Computed values

Crystal  Space group  System  Theory  Remark  Result  measured
GeSi3C3Sn  P3m1, no. 156  -  r2SCAN+rVV10  -  density of states within about 0.2 eV of the Fermi level 0.132 states/eV per atom  -
LaGdO3  P3m1  -  DFT (PBEsol)  -  lattice constant a 3.810 Å; lattice constant c 5.931 Å; density 7.662 g/cm³; mean distance to the nearest neighbour 2.335 Å  -
GaIn3As4  Pmm2  -  SevenNet-0 (machine-learned potential)  -  elastic Debye temperature 210.0 K  -
YCuTi2O6  Pmn21, no. 31  -  r2SCAN meta-GGA  doubtful  electron effective mass 3.89 electron masses  -
InBSb2  R3m, no. 160  at a pressure of 3 GPa  PET-OMAD-S (machine-learned potential)  -  volume 23.9 Å³ per atom  -
TiAs  Fm-3m  -  DFT (PBEsol)  -  density 6.056 g/cm³; mean distance to the nearest neighbour 2.563 Å; lattice constant a 5.126 Å; mean distance from the Ti site to its 6 nearest neighbours 2.563 Å  -
Ge2In2STe4  Cm, no. 8  at a pressure of 8 GPa  r2SCAN meta-GGA  -  longest distance from S to its first shell of neighbours 2.844 Å; change in volume -18.04 %  -
Mg3Zn5Te8  Pm  -  PET-MAD-S 1.6 (machine-learned potential)  -  formation energy -0.77 eV per atom  -
monoclinic indium(II) selenide  C2/m, no. 12  -  PET-MAD-S 1.6+D3(BJ) (machine-learned potential)  -  lowest optical phonon at the zone centre (negative if imaginary) 57.17 cm⁻¹  -
Cu2ZnZrS4  I-4, no. 82  -  PET-OMat-S (machine-learned potential)  -  formation energy -0.80 eV per atom  -
In2Ga4AlSb7  Imm2, no. 44  -  r2SCAN meta-GGA  -  electron effective mass 0.03 electron masses  -
Ag2Cu3NiSn2  Amm2  -  DFT-LDA  -  density of states within about 0.2 eV of the Fermi level 0.393 states/eV per atom  -
GeSiO4  P63  -3% biaxial strain in the (0001) plane  CHGNet 0.3.0+D3(BJ) (machine-learned potential)  -  energy relative to the unstrained cell 6.805 meV/atom; mean in-plane stress, positive in tension -2.467 GPa  -
KNaH2Se2  Pm, no. 6  same cell size and shape as KNaH2S2  DFT (PBE)  -  electron effective mass 0.31 electron masses  -
NaSnP  P63mc, no. 186  -  DFT (PBEsol)  -  bulk modulus 34 GPa  -
Eu4Cu3In8Ga8  P4/mmm, no. 123  -  PBE+U  -  lattice constant a 6.608 Å; lattice constant c 11.90 Å  -
RuIrSi4  R-3m  on the lattice of RuCoSi4  DFT (PBE)  -  density of states within about 0.2 eV of the Fermi level 0.395 states/eV per atom  -
AgCo3  Pm-3m, no. 221  same cell size and shape as RhCo3  r2SCAN meta-GGA  -  density of states within about 0.2 eV of the Fermi level 0.712 states/eV per atom; mean Fermi velocity 3.810 10⁵ m/s; spin polarisation near the Fermi level -68.07 %; largest spin moment on one atom 1.951 μB  -
Ba2TiSnO6  Pmm2, no. 25  at a pressure of 9 GPa  revPBE  doubtful  hole mass (harmonic mean over directions) 1.099 m_e  -
FeCoNi2  Pmma, no. 51  -  PET-OMat-S (machine-learned potential)  -  shear modulus (Hill average) 93.25 GPa; Young's modulus (Hill average) 238.6 GPa; Poisson's ratio (Hill average) 0.279; longitudinal speed of sound in a polycrystal 5.889 km/s; transverse speed of sound in a polycrystal 3.259 km/s; elastic Debye temperature 486.4 K  -
C3Si2  R3m, no. 160  -  MACE-MPA-0 (machine-learned potential)  -  volume 9.8 Å³ per atom  -
Ti2Sn3S5Se5  P3m1, no. 156  -1.5% (0001) biaxial strain  PET-OMAD-S+D3(BJ) (machine-learned potential)  -  energy relative to the unstrained cell 4.170 meV/atom; mean in-plane stress, positive in tension -2.181 GPa  -
NaIn2  I4/mmm, no. 139  -  r2SCAN meta-GGA  -  volume 26.0 Å³ per atom  -
MnFeCo3Pd3  Pmmm, no. 47  -  PET-OMat-S (machine-learned potential)  -  bulk modulus 106 GPa  -
scrutinyite (plumbic oxide)  -  -  HSE06 hybrid DFT  -  computed smallest direct gap 0.155 eV  -
BaFe2P2I2  Immm, no. 71  -0.5% uniaxial deformation along [100]  DFT (PBEsol)  -  lattice constant a 5.065 Å; lattice constant b 7.116 Å; lattice constant c 10.01 Å; density 5.201 g/cm³; mean distance to the nearest neighbour 2.386 Å; shortest distance from P to its first shell of neighbours 2.091 Å  -
In2CoF4  I4/mmm, no. 139  -  DFT-LDA  -  magnetic moment 0.43 μB per atom  -
orthorhombic lanthanum dititanate  Cmc21, no. 36  -2.25% (001) biaxial strain  rev-vdW-DF2  -  volume 12.6 Å³ per atom  unstrained La2Ti2O7 (P21): volume = 12.65 Å³/atom (diffraction)
CSi5  I-4m2  -  GFN1-xTB (tight binding)  -  volume 17.9 Å³ per atom  -
thallium monochloride  Fm-3m, no. 225  -  DFT (PBE)  -  bulk modulus 18 GPa  TlCl (Pm-3m): bulk modulus = 23.8 GPa
NaLiNi2O4  P2/m, no. 10  -  MACE-MPA-0 (machine-learned potential)  -  lowest optical phonon at the zone centre (negative if imaginary) 165.6 cm⁻¹  -
Mg2EuCo9  P63/mmc, no. 194  -  PBE+U  -  magnetic moment 0.55 μB per atom  -